[DFT-PBE] RuCoSi2 [P21]: highest spin moment of any atom = 0.682 Bohr magnetons
[PBE+U] NaEuSn [P63mc]: highest spin moment of any atom = 6.780 Bohr magnetons
[DFT-r2SCAN] Sr2Ca2Co3F14 [P-62m]: highest spin moment of any atom = 2.730 Bohr magnetons
[PBE+D3(BJ)] BiVS4 [P2/m] (remark: doubtful): highest spin moment of any atom = 0.180 Bohr magnetons
[DFT-PBE] AuFeV2O7 [C2], +0.5% biaxial strain in the (001) plane: highest spin moment of any atom = 3.923 Bohr magnetons, strain energy per atom = 0.115 meV per atom, mean in-plane normal stress in the tension-positive convention = 0.518 GPa
[PBE+U] Eu2ZnB6O12 [R-3]: highest spin moment of any atom = 6.740 Bohr magnetons
[DFT-r2SCAN] Sr2CaMn3O9 [Fmm2]: highest spin moment of any atom = 2.850 Bohr magnetons
[DFT-r2SCAN] orthorhombic LuCrO3, +3% biaxial strain in the (001) plane (remark: not the ground state): highest spin moment of any atom = 2.400 Bohr magnetons; vs measured: unstrained LuCrO3 (Pnma): ordered moment = 2.51 μB (for Cr, 4.2 K)
[HSEsol] V2S3Se, freestanding sheet: highest spin moment of any atom = 1.145 Bohr magnetons
[DFT-PBE] Ba2CuCrF8 [Fmmm], +1.5% biaxial strain in the (100) plane, other dimensions held: highest spin moment of any atom = 3.450 Bohr magnetons, strain energy per atom = 2.170 meV per atom, mean in-plane normal stress in the tension-positive convention = 1.780 GPa
[DFT-PBE] W4Ni2C [Fd-3m]: highest spin moment of any atom = 0.000 Bohr magnetons
[DFT-PBEsol] spinel MnV2O4: highest spin moment of any atom = 4.003 Bohr magnetons; vs measured: ordered moment = 4.2 μB (for Mn, roughly, at 5 K, by neutron diffraction, on a powder)
[DFT-r2SCAN] Ca2VNbO6 [P21/m]: highest spin moment of any atom = 1.730 Bohr magnetons
[DFT-PBE] Ba2FeTaO6 [Fm-3m]: highest spin moment of any atom = 3.998 Bohr magnetons
[DFT-r2SCAN] Ni2Ga2O5 [P63/mmc]: highest spin moment of any atom = 1.630 Bohr magnetons
[DFT-PBE] MnPS3 [C2/m], +5.4% shear strain between [010] and [100]: highest spin moment of any atom = 4.124 Bohr magnetons; vs measured: unstrained MnPS3 (monoclinic layered, antiferromagnetic, C2/m): ordered moment = 4.43 μB (for Mn, neutron powder diffraction)
[DFT-PBE] HfWTi2O8 [P-4m2], +1% biaxial strain in the (110) plane: highest spin moment of any atom = 0.556 Bohr magnetons, strain energy per atom = 0.876 meV per atom, mean in-plane normal stress in the tension-positive convention = 1.285 GPa
[DFT-PBE] Ti6Fe7Ga16 [I4/mmm]: highest spin moment of any atom = 1.660 Bohr magnetons
[DFT-r2SCAN] BiFeO3 [R3c], spins alternating (0001) planes: highest spin moment of any atom = 3.726 Bohr magnetons; vs measured: BiFeO3 (R3c): ordered moment = 3.75 μB (for Fe)
[DFT-PBE] Ba4FeNiO8 [Pc], +1.5% biaxial strain in the (001) plane: highest spin moment of any atom = 2.578 Bohr magnetons, strain energy per atom = 1.011 meV per atom, mean in-plane normal stress in the tension-positive convention = 0.999 GPa
[r²SCAN+rVV10] FeGaO3 [R32], at 4 GPa: highest spin moment of any atom = 3.749 Bohr magnetons; vs measured: FeGaO3 (Pna21) at ambient pressure: ordered moment = 4.5 μB (for Fe, Fe2 site)
[DFT-PBE] Ni4AlSi3 [Pmc21]: highest spin moment of any atom = 0.000 Bohr magnetons
[HSEsol] Li6CoCl8 Suzuki phase: highest spin moment of any atom = 2.643 Bohr magnetons
[DFT-PBE] MnP2GeS6, freestanding sheet: highest spin moment of any atom = 4.196 Bohr magnetons
[DFT-PBEsol] LiFeF3 [Cmc21], +1.2% biaxial strain in the (001) plane: highest spin moment of any atom = 3.503 Bohr magnetons
[PBE+U] Fe2NiP2O8 [P21/c]: highest spin moment of any atom = 3.760 Bohr magnetons
[DFT-HSE06] Cs4Fe2S5 [Cm] (remark: not the ground state): highest spin moment of any atom = 3.635 Bohr magnetons
[PBE+U] CdMnSiO5 [C2/c]: highest spin moment of any atom = 3.130 Bohr magnetons
[DFT-PBEsol] AuCrO2 [C2/m]: highest spin moment of any atom = 2.261 Bohr magnetons
[DFT-r2SCAN] Na2AgCrO3 [P-1]: highest spin moment of any atom = 2.860 Bohr magnetons
[DFT-PBE] La2FeGaO6 [R-3], on the lattice of La2FeAlO6: highest spin moment of any atom = 3.748 Bohr magnetons
[PBE+U] TlCrW2O8 [P-3m1]: highest spin moment of any atom = 2.870 Bohr magnetons